DFT results

Sc4SiGe3 (space group P-1), P-1 order with 25% unlike pairs | DFT (r2SCAN) | density of states within about 0.4 eV of the Fermi level 0.479 states/eV per atom | energy relative to the Cm order -1.836 meV/atom
RbKZnSe (space group F-43m) | MS-B86bl | formation energy -0.49 eV/atom
Ga3AlBSb5 (space group R3m), +2% biaxial strain in the (0001) plane | DFT-PBEsol | density of states within about 0.2 eV of the Fermi level 0.051 states/eV per atom | energy relative to the unstrained cell 7.806 meV/atom | mean in-plane stress, positive in tension 2.280 GPa
Pt7Ni (space group I4/mmm) | EAM (force field) (remark: not the ground state) | shear modulus (Hill average) 73.93 GPa | Young's modulus (Hill average) 203.9 GPa | highest zone-centre vibration of the computed cell 189.5 cm⁻¹ | Poisson's ratio (Hill average) 0.379 | longitudinal speed of sound in a polycrystal 4.313 km/s | transverse speed of sound in a polycrystal 1.902 km/s
Mg2Cu (space group Fm-3m) | WC | formation energy 0.07 eV/atom; vs measured: Mg2Cu (Fddd): formation enthalpy = -26.4 kJ/mol, or -0.09121 eV/atom (powder, solution calorimetry in liquid tin)
PtGeS (space group Pca21) | DFT-PBEsol | transverse speed of sound in a polycrystal 2.922 km/s | elastic Debye temperature 378.3 K
RuAl2 (space group I4/mmm), -0.75% biaxial strain in the (100) plane | DFT (r2SCAN) | lattice constant c 8.375 Å | density 6.323 g/cm³ | mean distance to the nearest neighbour 2.579 Å | shortest distance from Ru to its first shell of neighbours 2.579 Å | longest distance from Ru to its first shell of neighbours 3.138 Å | strain normal to the (100) plane 0.535 %; vs measured: unstrained RuAl2 (Fddd): density = 6.206 g/cm³ (X-ray)
SnSiGeO6 (space group P1), +2.4% biaxial strain in the (010) plane, other dimensions held | DFT (r2SCAN) | energy relative to the unstrained cell 2.782 meV/atom | mean in-plane stress, positive in tension 1.751 GPa
Y6WO12 (space group R-3) | DFT (r2SCAN) | volume 13.5 Å³/atom; vs measured: volume = 13.45 Å³/atom (diffraction)
Ca4Ni4Al (space group C2/m), -0.75% biaxial strain in the (010) plane | HISS | computed band gap 0.00 eV
SrIrAlO6 (space group P-31c) | DFT (r2SCAN) | formation energy -1.95 eV/atom
ZrTiMn2Co2 (space group C2221) | DFT (r2SCAN) (remark: doubtful: it includes the strain energy of another functional's geometry) | formation energy -0.19 eV/atom
Ta3Zr2CN4 (space group P3m1) | PET-OMat-S (machine-learned potential) | lowest optical phonon at the zone centre (negative if imaginary) 62.44 cm⁻¹
Ta2MoCo9 (space group R3m) | EAM (force field) | elastic constant C44 52.94 GPa | Poisson's ratio (Hill average) 0.370 | longitudinal speed of sound in a polycrystal 4.900 km/s | transverse speed of sound in a polycrystal 2.225 km/s | elastic Debye temperature 324.4 K
ordered GeSe0.75Te0.25 (space group Pm) | rev-vdW-DF2 | hole mass (harmonic mean over directions) 0.345 m_e
Hf2ZrPd4Ge2Si2 (space group Immm) | TM (remark: doubtful: it includes the strain energy of another functional's geometry) | formation energy -0.90 eV/atom